DFT results

- Sr2CrPd3As4 (P-4m2, #115): r2SCAN meta-GGA volume per atom 20.1 Å³/atom
- potassium orthonitrate (Pnma, #62): r2SCAN meta-GGA volume per atom 15.3 Å³/atom; vs experiment: volume 15.38 Å³/atom (diffraction)
- Cs3CaMg2Cl9 (P-3m1, #164): r²SCAN+rVV10 volume per atom 27.2 Å³/atom
- Cu2OF2 (Ibam): r²SCAN+U volume per atom 11.2 Å³/atom
- Nb3PtC (Cmcm): r2SCAN meta-GGA volume per atom 15.2 Å³/atom
- Au4AlP10 (R3m, #160): r2SCAN meta-GGA volume per atom 18.8 Å³/atom
- Hf2Zr4Sn3C3 (C2/c, #15): r2SCAN meta-GGA volume per atom 17.8 Å³/atom
- Ca2PtZn2 (C2/c, #15): r2SCAN meta-GGA volume per atom 21.6 Å³/atom
- ordered LiMg0.5Cd0.5Cl3 (R3, #146): r2SCAN meta-GGA volume per atom 20.8 Å³/atom
- C12H10Br2Se2 (P21, #4): r²SCAN+rVV10 volume per atom 12.6 Å³/atom
- MgVF6 (P-1): r²SCAN+U volume per atom 12.5 Å³/atom
- Li3Er2YSe6 (C2/m): r2SCAN meta-GGA volume per atom 22.8 Å³/atom
- Pd6InGe (P4/mmm, #123): r2SCAN meta-GGA volume per atom 15.4 Å³/atom
- InGa8 (I4/mmm, #139): r2SCAN meta-GGA volume per atom 18.8 Å³/atom
- Na3Eu(PO4)2 (C2/m, #12): r2SCAN meta-GGA volume per atom 12.3 Å³/atom
- BaIr2GaAs (I4mm, #107): r2SCAN meta-GGA volume per atom 21.3 Å³/atom
- CsCeCdS3 (Cmcm, #63): r²SCAN+rVV10 volume per atom 29.9 Å³/atom
- Hf4Co2Ga5 (P2/m): r2SCAN meta-GGA volume per atom 16.8 Å³/atom
- Ni5Pt2Sb (Fmmm, #69): r2SCAN meta-GGA volume per atom 12.9 Å³/atom
- PbMn2I6 (C2/m, #12): r²SCAN+U+rVV10 volume per atom 37.1 Å³/atom
- ScPaVO6 (C2, #5): r2SCAN meta-GGA volume per atom 12.2 Å³/atom
- LiPuO4 (P21/c, #14): r2SCAN meta-GGA volume per atom 12.9 Å³/atom
- Li3Mn3Ti2O10 (P-1, #2): r²SCAN+U volume per atom 10.3 Å³/atom
- CaIrGaSn (C2/m, #12): r2SCAN meta-GGA volume per atom 20.9 Å³/atom
- TlInCr2O8 (P-3m1): r2SCAN meta-GGA volume per atom 17.0 Å³/atom
- Fe2As (F-43m): r2SCAN meta-GGA volume per atom 14.3 Å³/atom; vs experiment: Fe2As (P4/nmm): volume 13.10 Å³/atom (diffraction)
- LaAuSn2 (P21/m, #11): r2SCAN meta-GGA volume per atom 26.7 Å³/atom
- ordered Zr0.5Ti0.5O2 (P21212, #18): r2SCAN meta-GGA volume per atom 11.4 Å³/atom
- Ca2GeS4 (Fddd, #70): r²SCAN+rVV10 volume per atom 24.7 Å³/atom
- Ca5Ag2Bi5 (C2/m, #12): r²SCAN+rVV10 volume per atom 29.2 Å³/atom
- C24H20I2N4O10 (P-1, #2): r²SCAN+rVV10 volume per atom 10.3 Å³/atom
- EuMo(PO4)2 (P-1, #2): r²SCAN+U volume per atom 12.8 Å³/atom